DFT results

Within r²SCAN, Sc3O4 in Cmmm is found to have a shear modulus of 99 GPa and a Young modulus of 242 GPa.
Within r²SCAN+rVV10, a monoclinic Cs2CdGeTe4(100) slab in C2/c is found to have a surface energy γ of 0.3 J m-2.
Within r²SCAN, a monoclinic CuAl2Si2As5(103) slab in C2 is found to have a surface energy γ of 0.8 J m-2.
AgCd2AlTe4 in I-4 was studied in r²SCAN, where its net magnetic moment μ equals 0.0 μB per atom.
monoclinic Al2SiO5 in C2/c was studied in HSE, where its volume per atom equals 8 Å^3/atom. Experimentally, Al2SiO5 (P-1) has a volume of 9.13 Å³/atom (diffraction).
Within r²SCAN, monoclinic Cu2SiSe3 in Cc is found to have a shear modulus of 32 GPa and a Young modulus of 83 GPa.
Within Boltzmann equation in r²SCAN, cubic SnMoO4 in P2_13 (temperature: 300) is found to have an average frequency-normalised phonon broadening at 300 K at the r2SCAN level of 10.6 %.
Within r²SCAN, Reuss's bound at 300 K, trigonal MgAs2O6 in P-31m is found to have a BR (300 K, r2SCAN) of 131.5 GPa.